rhombohedral BiAg2NaBr6 in R3, calcium substituting for sodium (Ca_Na), 1 in every 4 substituted / hybrid DFT (HSE06) / calculated largest energy gap near the Fermi level: 2.894 eV / total spin magnetic moment of the cell: 1 μB / maximum spin magnetic moment on a single atom: 0.145 μB
tetragonal SnGaPt4(1 0 1) in P4/mmm, 13.7 Å slab / HSE03 (remark: doubtful) / density of states within about 0.2 eV of the Fermi energy: 0.370 states/eV per atom
SrRu2O6 in P-31m, Se substituting for O, 1 in 18 / hybrid DFT (HSE06) / calculated gap between the highest occupied and lowest unoccupied levels: 0.000 eV
orthorhombic Li3KCs2Se3O12 in Imm2 / DFT (r2SCAN) / mean atomic volume: 19.0 Å^3/atom
cubic Al4AgNi7Ti4 in P-43m / vdW-DF2 (remark: doubtful) / ΔE_mix vs. Fm-3m TiAg2Al and Fm-3m TiNi2Al: 30.34 meV atom⁻¹
monoclinic SiO2 in C2/c, rhenium substituting for silicon (Re_Si) (site 1 of 2), 1 in every 18 substituted / DFT (r2SCAN) / total spin magnetic moment of the cell: 1 μB / maximum spin magnetic moment on a single atom: 0.520 μB
hexagonal ZnRh3La2(10-10) in P63/mmc, 4.8 Å slab / hybrid DFT (HSE06) / calculated band gap Eg: 0.00 eV
tetragonal ZnCu2I4 in I-42m / MS-PBEl / calculated band gap Eg: 1.90 eV [experiment: ZnCu2I4 (I-42m): band gap 3.1 eV (film, optical absorption)]
Ti3Mo3Al2 in R32, W substituting for Mo, 1 in 12 / DFT (r2SCAN) / density of states within about 0.4 eV of the Fermi energy: 1.004 states/eV per atom
cubic SnCoMn2(1 1 0) in F-43m, 6.3 Å slab / optPBE-vdW (remark: doubtful: the cells may be in different spin or electronic states, so their differences needn't come from the stated change) / magnetization M: 1.87 μB/atom
trigonal V2Hf3Se9Te in P3m1, bismuth substituting for vanadium (Bi_V) (next to 6 Se), 1 in every 6 substituted / HSE03 / total spin magnetic moment of the cell: 5.134 μB / maximum spin magnetic moment on a single atom: 1.784 μB
monoclinic InRbP(0 1 0) in C2/m, 8.3 Å slab / MACE-MPA-0 (machine-learned potential) / surface energy γ: 0.36 J/m^2
orthorhombic Bi3Sc8SbS4 in Fmm2 / vdW-DF3-opt2 / mean atomic volume: 21.9 Å^3/atom
tetragonal PbCaBa(0 0 1) in P4/nmm, 8.4 Å slab / evGW0@r2SCAN / calculated min. direct gap: 0.904 eV
rhombohedral MoTa4 in R-3m / EAM (force field) / bulk modulus B: 203 GPa
orthorhombic Co5MoTi6 in Immm, niobium substituting for titanium (Nb_Ti) (8-fold site), 1 in every 12 substituted / DFT (r2SCAN) (remark: doubtful: it includes the strain energy of another functional's geometry) / substitution energy: 0.65 eV